DFT results

Formula & Symmetry & Functional & Remark & Theoretical band gap [eV] & measured \\
\hline
Tl$_{2}$PdBr$_{3}$Cl & Amm2 & hybrid DFT (HSE06) & - & 1.51 & - \\
UY$_3$K$_4$Te$_8$ & R$\bar{3}$m & hybrid DFT (HSE06) & - & 1.32 & - \\
NHS2O4F2 & P21 & hybrid DFT (HSE06) & - & 8.19 & - \\
sodium chromium vanadium selenide (Na$_{4}$Cr$_{3}$VSe$_{8}$) & R$\bar{3}$m & DFT (r2SCAN) & - & 0.31 & - \\
potassium dysprosium plutonium sulfide (K$_{4}$Dy$_{3}$PuS$_{8}$) & R$\bar{3}$m & hybrid DFT (HSE06) & 4f levels left out & 2.37 & - \\
K$_{2}$BiIO$_{6}$ & Fm$\bar{3}$m & hybrid DFT (HSE06) & - & 2.17 & - \\
barium triselenide & P$\bar{4}$2$_{1}$m & GW (G0W0 from r2SCAN) & - & 2.28 & band gap = 1.6 eV (powder, optical absorption edge) \\
ScGeSbO$_{6}$ & P4$_{2}$nm & hybrid DFT (HSE06) & - & 3.79 & - \\
cesium lithium iridium hydride (Cs$_{2}$LiIrH$_{6}$) & P$\bar{3}$m1 & hybrid DFT (HSE06) & - & 4.45 & - \\
ErCo12B6 & R-3m & DFT (r2SCAN) & 4f levels left out & 0.00 & - \\
lanthanum platinum gallium arsenide (La$_{2}$Pt$_{4}$GaAs$_{3}$) & P$\bar{4}$m2 & hybrid DFT (HSE06) & - & 0.00 & - \\
Mg4PtAu3 & P4/mmm & DFT (r2SCAN) & - & 0.00 & - \\